C2HfNb2 (C2/c, No. 15) was studied in r²SCAN, where its average volume per atom equals 14 Å^3/atom.
Within r2SCAN+U, O2Ti (P-31m, No. 162) is found to have an average volume per atom of 10 Å^3/atom. Experimentally, O2Ti (P42/mnm) has a volume of 10.41 Å³/atom (diffraction).
AsInTe3 (R3m, No. 160) was studied in r2SCAN+rVV10, where its average volume per atom equals 30 Å^3/atom.
La2O (Fd-3m, No. 227) was studied in r²SCAN, where its average volume per atom equals 26 Å^3/atom.
Within r2SCAN+rVV10, Ag2MgSiTe4 (I-42m, No. 121) is found to have an average volume per atom of 31 Å^3/atom.
As4S3 (Pnma, No. 62) was studied in HSE06+D3, where its average volume per atom equals 24 Å^3/atom. In experiments on As4S3 (Pnma), the volume is 26.28 Å³/atom (diffraction).
Within r²SCAN, 2H-SeZn is found to have an average volume per atom of 23 Å^3/atom. Experiment gives it a volume of 22.39 Å³/atom (diffraction).
defect chalcopyrite CdGa2Te4 (I-4) was studied in r2SCAN+rVV10, where its average volume per atom equals 32 Å^3/atom. Experimentally, it has a volume of 31.32 Å³/atom (diffraction).